Lattice constant a, by material and method

Heusler TaCo2Ga. Calculations give 5.912 Å with r²SCAN and 5.879 Å with GGA-PBEsol. Measurements give 5.923 Å (diffraction).

Cs2TaCl6 (Fm-3m). Calculations give 10.36 Å with r²SCAN and 10.59 Å with GGA-PBE. Measurements give 10.271 Å (200 K, diffraction).

cubic Ag2O (Pn-3m). Calculations give 4.812 Å with GGA-PBE, 4.704 Å with GGA-PBEsol and 4.754 Å with r²SCAN. Experiment gives 4.72 Å (cuprite).

GdCo2Ge2 (I4/mmm). Calculations give 3.978 Å with GGA-PBE and 3.909 Å with GGA-PBEsol. Experiment gives 3.996 Å (CeAl2Ga2 type) and 3.99 Å (ThCr2Si2-type tetragonal, 300 K, powder x-ray diffraction).